When alpha-Bi2Mg3 (P-3m1) is calculated with optB88-vdW, the volume is 28.3 Å³ per atom.

We ran revPBE+D3 on L10 PtMn and found that its cell length a is 2.765 angstrom and its c-axis lattice parameter is 3.670 angstrom. As measured, it has a = 2.726, c = 3.712 Å (diffraction).